HSE06 gives Cu2O [Pn-3m] a theoretical band-gap energy of 2.0 eV. Measurements on it find an optical gap of 2.0 eV (cuprite, cubic Pn-3m, single crystal, 300 K, Cu K-edge RIXS).
HSE06 predicts that the (11-20) surface of BAlN2 [No. 156] (d_slab = 7.1 Å) has a theoretical band-gap energy of 3.6 eV.
WC predicts that La2YLuO6 [P3m1] has a theoretical band-gap energy of 3.3 eV.
PBE+D3(BJ) gives the (0001) surface of α-quartz germanium(IV) oxide (d_slab = 9.6 Å) a theoretical band-gap energy of 3.5 eV. Experimentally, bulk GeO2 (hexagonal, quartz type, P3121) has a band gap of 6.6 eV.
r2SCAN predicts that the (11-20) surface of ScZnInO4 [R3m] (6.8 Å film) has a theoretical band-gap energy of 2.4 eV.
r2SCAN gives TaNbWVO8 [No. 6] a theoretical band-gap energy of 0.0 eV.
PBE predicts that the (10-10) surface of Li6AgZn [No. 166] (d_slab = 3.9 Å) has a theoretical band-gap energy of 0.0 eV.
r2SCAN+D3(BJ) gives a sheet of 4Hb-TaSe2 [P63/mmc] (1 layer) a theoretical band-gap energy of 0.0 eV. In the lab, bulk TaSe2 (phase not stated) shows a band gap of 0 eV (a metal, no gap).
vdW-DF-cx gives the (11-20) surface of MgZn2Te3 [No. 156] (d_slab = 8.9 Å) a theoretical band-gap energy of 2.2 eV.
LDA gives a two-dimensional crystal of SnZnSe2 [No. 160] (layer count 3) a theoretical band-gap energy of 0.0 eV.
HSE06@PBE predicts that the (010) surface of Ga3P2As [No. 44] (d_slab = 11.8 Å) has a theoretical band-gap energy of 1.7 eV.
r2SCAN predicts that cotunnite-type SrH2 [Pnma] has a theoretical band-gap energy of 3.6 eV.